Crystal; Space group; System; Functional; Remark; Average volume per atom [Å3/atom]; experimental value
BaSiF6; R-3m; +3% uniaxial strain along [0001]; HISS; -; 13; unstrained BaSiF6 (R-3m): volume = 13.08 Å³/atom (diffraction)
MoP2; Fd-3m; -; PET-MAD-S 1.6 (machine-learned potential); -; 47; -
CsRbPtH2; R3m; -; MACE-MPA-0+D3(BJ) (machine-learned potential); -; 29; -
Ga2SiTe; I-42d; -1% uniaxial strain along [001]; PBEsol; -; 25; -
antiperovskite Ca3SnO; -; -; HSE06; -; 23; volume = 22.59 Å³/atom (diffraction)
LuAgSn; P63mc; -; PBEsol; -; 22; -
V3MoSi2; Cmmm; -; r2SCAN; -; 13; -
Al2GaAs3; R3; -; GFN1-xTB (tight binding); -; 22; -
AlGaSe5; I-4; at 0.5 GPa; PBEsol; -; 23; -
SrCa3Ag6In2; Pm; -; PET-OMat-S (machine-learned potential); -; 25; -
CdGeBi2; I-42d; -; LDA; -; 33; -
Pd3Te2; R32; -; PBEsol; -; 21; -
LaY2In; P4/mmm; -; rev-vdW-DF2; -; 30; -
Ti4VMo3C4; R3m; -; HSE06; -; 12; -
ScRh2PtB; P4/mmm; -; LDA; -; 14; -
Cs2NiF5; P4/mmm; -; MACE-MPA-0+D3(BJ) (machine-learned potential); doubtful: it relaxed to a cell whose proportions differ from the given one's by over 8%; 21; -
BaMoSe4; I41/a; -; PET-OMAD-S (machine-learned potential); -; 30; -
SrMgPdGe2; I-4m2; -; mBEEF; -; 21; -
As2SSe2; R-3m; -2.25% biaxial strain in the (0001) plane; SevenNet-l3i5+D3(BJ) (machine-learned potential); -; 21; -
NaLi2SeCl; I4mm; -; PBEsol; -; 22; -
Mg3CdHg2Te6; C2/m; -; HSE06; -; 36; -
MgCdZnO3; P3m1; at 5 GPa; PET-MAD-S 1.6 (machine-learned potential); -; 13; -
BeZn4SeTe4; Imm2; -; PBEsol; -; 25; -
WSO2; Cmmm; -; r2SCAN; -; 18; -